First-principles data

GFN1-xTB (tight binding) gives the neutral C vacancy (VC) (site 1 of 3) in Ge8Si5C3 (Cm) (48-atom host supercell) an electronic density of states near the Fermi level (within about 0.4 eV) of 0.194 states/eV per atom. PBEsol predicts that TiCu3Ag5 (Imm2) has an electronic density of states near the Fermi level (within about 0.4 eV) of 0.703 states/eV per atom, a spin polarization near E_F of 12.63 %, a max. atomic spin moment m_s of 0.509 μ_B and an energy relative to the composition-weighted average of TiCu8 and TiAg8 in their I4/mmm forms of 80.03 meV atom⁻¹. r2SCAN+SOC gives Ba on the Sr site (BaSr) in beta-SrSi2 (1 out of 10) an electronic density of states near the Fermi level (within about 0.4 eV) of 0.288 states/eV per atom. N12 gives Y2Zr2BiSb (Cmcm) an electronic density of states near the Fermi level (within about 0.4 eV) of 0.968 states/eV per atom. WC predicts that Zr3InC (C2/m) has an electronic density of states near the Fermi level (within about 0.4 eV) of 0.552 states/eV per atom. HSE06 gives Co on the Ni site (CoNi) in Sc4IrNiCu2 (R-3m) (1 out of 4) an electronic density of states near the Fermi level (within about 0.4 eV) of 0.526 states/eV per atom. vdW-DF3-opt1 predicts that a neutral Sr-on-Ca antisite (SrCa) (next to 3 Ca, 1 Sr and 12 Zn) in SrCa3Zn8 (P3m1) (36-atom host supercell) has an electronic density of states near the Fermi level (within about 0.4 eV) of 0.488 states/eV per atom. r2SCAN gives Sn on the In site (SnIn) in Ag3In (P63/mmc) (1 out of 6) an electronic density of states near the Fermi level (within about 0.4 eV) of 0.301 states/eV per atom. r2SCAN predicts that the neutral Si vacancy (VSi) in Mg6La2Si3 (P31m) (66-atom host supercell) has an electronic density of states near the Fermi level (within about 0.4 eV) of 0.253 states/eV per atom. PBEsol predicts that Ni on the Si site (NiSi) in Ti10Ge3Si3 (P-62m) (1 out of 6) has an electronic density of states near the Fermi level (within about 0.4 eV) of 0.791 states/eV per atom. r2SCAN+SOC gives a neutral Ge-on-Ir antisite (site 1 of 3) in Sr2Ir4InGe3 (P-4m2) (30-atom cell) an electronic density of states near the Fermi level (within about 0.4 eV) of 0.456 states/eV per atom. HSE06 predicts that RhPt3 (P4/mmm) (under +2.4% of biaxial strain in the (001) plane) has an electronic density of states near the Fermi level (within about 0.4 eV) of 1.193 states/eV per atom. HSEsol gives Pt3AuZn2 (P4/mmm) an electronic density of states near the Fermi level (within about 0.4 eV) of 0.258 states/eV per atom. r2SCAN+rVV10 predicts that Ni on the Au site (NiAu) in AuCu5Zn2 (Pbam) (1 out of 4) has an electronic density of states near the Fermi level (within about 0.4 eV) of 0.290 states/eV per atom. HSE06 predicts that YNiSn (P31m) has an electronic density of states near the Fermi level (within about 0.4 eV) of 0.302 states/eV per atom. HSE06 gives LuFe4Al8 (I4/mmm) an electronic density of states near the Fermi level (within about 0.4 eV) of 0.320 states/eV per atom, a spin polarization near E_F of -27.94 % and a max. atomic spin moment m_s of 2.590 μ_B. As measured, it has an ordered moment of 1.3 μB (for Fe).